Simulation summary

Experimentally, ScCo2 (Fd-3m) has a formation enthalpy of -97.5 kJ/mol (give or take 0.022, by direct synthesis calorimetry). C15 ScCo2 was studied in vdW-DF-cx, where its heat of formation equals -0.4 eV per atom.

As measured, YbS (Fm-3m) has a bulk modulus of 74 GPa. Within vdW-DF3-opt2, rock-salt YbS [Fm-3m] is found to have a B0 of 70 GPa.

orthorhombic CuGeO3 [Pmma] was studied in revPBE (remark: it relaxed far from the starting structure; in its own antiferromagnetic order), where its net magnetization equals 0.0 Bohr magnetons per atom.

When Fe3C (Pnma) is measured, the volume is 9.68 Å³/atom (160 K, diffraction). Within PBE0, cementite (iron carbide) is found to have a V/N of 10 Å³/atom.

Within HSE06 hybrid DFT, CePO4 [P21/c] is found to have an elastic constant C33 of 168 GPa, an elastic constant C44 of 50.8 GPa and an elastic constant C66 of 47.6 GPa.

Within SCAN, olivine-type cadmium orthogermanate is found to have a heat of formation of -1.5 eV per atom.

Experimentally, ZnGeN2 (Pna21) has a = 5.45 Å (powder, neutron diffraction, on the paper's own axes). Within vdW-DF3-opt2, orthorhombic ZnGeN2 [Pna21] is found to have an a of 5.471 Å, a cell parameter along the b axis of 6.444 Å and a unit cell dimension c of 5.217 Å.

As measured, Rb2O (Fm-3m) has a volume of 25.52 Å³/atom (diffraction). antifluorite rubidium oxide was studied in AM05, where its V/N equals 26 Å³/atom.

When Fe2SiO4 (Pnma) is measured, the ordered moment is 3.83 μB (fayalite, for Fe, 35 K, M2 site, neutron diffraction). α-iron orthosilicate was studied in r2SCAN+D3 (remark: D3 may have made this false), where its spin moment per Fe atom equals 3.42 μ_B.

As measured, LiCl (Fm-3m) has a highest zone-centre phonon of 201 cm⁻¹ (film, far-infrared transmission). rock-salt lithium chloride was studied in HSE06 hybrid DFT (remark: without LO-TO splitting), where its highest-frequency Γ mode without LO–TO splitting equals 175 1/cm.

Measurements on Ba4B11O20F (Cmc21) find a = 18.811, b = 10.715, c = 8.603 Å (296 K, diffraction, on the paper's own axes). Within SCAN, Ba4B11O20F [Cmc21] is found to have an a of 18.791 Å, a cell parameter along the b axis of 10.717 Å and a unit cell dimension c of 8.617 Å.

As measured, ZnSnP2 (I-42d) has a = 5.651 Å. chalcopyrite zinc tin phosphide was studied in DFT-LDA, where its a equals 5.571 Å and its unit cell dimension c equals 11.183 Å.